Computed values

IrCo3 [Pm-3m], on the lattice of TaCo3 by PBEsol → theoretical band gap 0.00 eV
cubic BaPbO₃ [#221] by PBEsol → density 8.316 g/cm³, mean distance to the nearest neighbour 2.317 Å, lattice constant a 4.280 Å, shortest distance from Pb to another atom 2.140 Å; vs lab value: density 8.3 g/cm³ (perovskite), a = 4.273 Å (cubic perovskite)
HfZrN2 [P4/mmm] by PET-MAD-S 1.6 (machine-learned potential) → volume 11.9 Å³ per atom
tetragonal SrHfO3 [I4/mcm] by HSE06@PBE → theoretical smallest direct gap 5.886 eV; vs lab value: SrHfO3 (Pnma): band gap 6.1 eV (film, spectroscopic ellipsometry)
ZrWN₂ [#187] by PBEsol → density of states within about 0.2 eV of the Fermi level 0.389 states/eV per atom, mean Fermi velocity 6.248 10⁵ m/s
Cu₅Co₃ [#187] by SevenNet-l3i5 (machine-learned potential) → elastic constant C44 22.68 GPa, Poisson's ratio (Hill average) 0.394, longitudinal speed of sound in a polycrystal 5.084 km/s, transverse speed of sound in a polycrystal 2.124 km/s, elastic Debye temperature 309.1 K
TiTa2NbO8 [Immm], +3% uniaxial strain along [100], other dimensions held by PET-OMat-S (machine-learned potential) → energy relative to the unstrained cell 8.661 meV/atom, uniaxial stress, positive in tension 7.668 GPa
LiAg₂Al [#221] by TPSS (remark: doubtful) → density of states within about 0.4 eV of the Fermi level 0.296 states/eV per atom
GeSiO₄ [#65], in the TiSiO₄ lattice by PBE → lowest optical phonon at the zone centre (negative if imaginary) 196.0 cm⁻¹
CaGaSiH [#156] by PBE (remark: doubtful; without LO-TO splitting) → highest zone-center phonon 1138 cm⁻¹
LaScO₃ [#156], in the LaYO₃ lattice by HSE06 → theoretical band gap 4.91 eV; vs lab value: unstrained LaScO3 (Pnma): band gap 6.0 eV (onset of optical conductivity)
Sn₃Si₂C₃ [#38], at p = 3 GPa by PBE → theoretical band gap 0.00 eV
rock-salt NaF by r2SCAN+rVV10 → volume 11.8 Å³ per atom; vs lab value: volume 12.49 Å³/atom (341 K, diffraction)
TiCo2Ga [P4/mmm], on the lattice of TiCo2Al by PBEsol → mean distance to the nearest neighbour 2.493 Å, mean distance from the Ga site to its 8 nearest neighbours 2.493 Å
SrHfPt₂Ga₂ [#44], at p = 0.5 GPa by rev-vdW-DF2 → volume 20.3 Å³ per atom
AuCu₉Sn₂ [#156] by SevenNet-l3i5 (machine-learned potential) → shear modulus (Hill average) 15.68 GPa, Young's modulus (Hill average) 44.38 GPa, elastic constant C11 113.7 GPa, elastic constant C12 93.81 GPa, elastic constant C13 66.21 GPa, elastic constant C33 111.4 GPa
MgZnSe₂ [#123], [110]–[001] shear strain: +4.5% by PET-OMAD-S (machine-learned potential) → energy relative to the unstrained cell 4.401 meV/atom, shear stress 1.624 GPa
MnSeO₄ [#63] by HSE06 (remark: not the ground state) → magnetic moment 0.83 μB per atom
SiSn [#186], (0001) plane strained biaxially by +1%, remaining dimensions unchanged by PBE → energy relative to the unstrained cell 2.378 meV/atom
GaAl₂As₃ [#156] by LDA → electron effective mass 0.08 electron masses
YScO₃ [#156] by LAK → hole mass (harmonic mean over directions) 0.973 m_e
InSe [#194] by r2SCAN+D4 → formation energy -0.52 eV per atom; vs lab value: InSe (phase not stated): formation enthalpy -120 kJ/mol
Si₃As₄ [#159], (0001)-plane biaxial strain: -3.6% by r2SCAN → theoretical smallest direct gap 0.764 eV
Li₃TaNb₂O₉ [#65] by LDA → theoretical band gap 1.65 eV